| crystal | space group | case | theory | result | experiment |
|---|---|---|---|---|---|
| LiO2 (lithium superoxide) | P-421m | - | DFT-r2SCAN | formation energy -0.93 eV/atom | - |
| Hg2In4O2SeS4Cl2 | Pm | - | r²SCAN+rVV10 | net magnetic moment 0.00 μB/atom | - |
| ilmenite-type CuO3V | R-3 | gap: G0W0, wavelength: 589, thickness: 30 | an independent-particle absorption spectrum (r²SCAN+U, shifted to G0W0's gap) | calculated height of the onset of absorption above the band gap 0.08 eV; refractive index at 589 nm 1.54; birefringence at 589 nm 0.376 | - |
| C2CoU | P4/nmm | - | DFT-r2SCAN | shear modulus 143.1 GPa; Young's modulus 356 GPa | - |
| Rb4NaLu3Ta2O12 | P2221 | - | r²SCANh | formation energy -2.94 eV/atom | - |
| AgAs4GaSi2 | Pc | temperature: 300, grain: 50 | DFT-r2SCAN | lattice thermal conductivity along c at 300 K by the Boltzmann equation in r2SCAN 7.67 W/(m K); share of the lattice thermal conductivity in r2SCAN at 300 K that is left in grains of 50 nm 30 % | - |
| Be4CoCuFe2 | P4/mmm | - | DFT-r2SCAN | largest atomic moment 2.43 μB; magnetisation 0.00 T; size of the spin polarisation at Fermi level 0.00 %; lead of parallel spins over the best other order -8 meV per magnetic atom | - |
| O4TaV | I41md | gap: own, wavelength: 633, thickness: 200 | r²SCAN+U+rVV10 with independent particles and r²SCAN+U+rVV10's gap | spread of the onset of absorption between polarisations 0.17 eV; absorption coefficient at 633 nm 5.09 per μm; limiting solar efficiency of a film 200 nm thick 21.1 %; electronic permittivity by independent particles 6.10 | - |
| Au2LiMgSn2 | P-4m2 | - | DFT-PBEsol | net magnetic moment 0.00 μB/atom | - |
| Gd8Mo3O48W9 | R3 | - | DFT-HSE06 | static dielectric constant 6.2 | - |
| Ba6Bi11Mg12Sb | P31m | - | DFT-r2SCAN | shear modulus 24 GPa; Young's modulus 60 GPa | - |
| Ba(IO3)2 | C2/c | gap: HSE06, wavelength: 589, thickness: 500 | r²SCAN+rVV10 | calculated Kane energy of the transition across the least direct gap 1.27 eV | - |
| As2FeHf2Ni | I-42d | - | DFT-r2SCAN | density 10.67 g/cm³; energy above competing phases 102 meV/atom; cohesive energy 5.37 eV/atom | - |
| Te2O5 (ditellurium pentoxide) | C2/c | - | Boltzmann equation in the hybrid HSE06 | share of the lattice thermal conductivity that is tunnelling between modes at 300 K by the Boltzmann equation in HSE06 6.19 %; ratio of the lattice thermal conductivity in HSE06 at 300 K in the best direction to that in the worst 3; lattice thermal conductivity in HSE06 at 300 K in the worst direction 2.97 W/(m K); mean width of the phonons, as a share of their frequency, in HSE06 at 300 K 2.3 %; mean lattice thermal conductivity at 300 K by the Boltzmann equation in HSE06 5.54 W/(m K) | - |
| trirutile O6Ta2V | - | - | DFT-HSE06 | volume 11.6 Å³/atom | volume = 11.05 Å³/atom (diffraction) |
| N4Sc6Si | I4/mmm | - | DFT-PBEsol | density 4.04 g/cm³; energy above competing phases 86 meV/atom; states at Fermi level 0.47 per eV per atom | - |